* HfCl4 (space group P2/c, no. 13): PET-MAD-S 1.6+D3(BJ) (machine-learned potential) mean atomic volume 27 Å^3/atom; vs experiment: volume = 27.35 Å³/atom (diffraction)
* Al3Ag2 (space group C2/m, no. 12): DFT-PBE mean atomic volume 17 Å^3/atom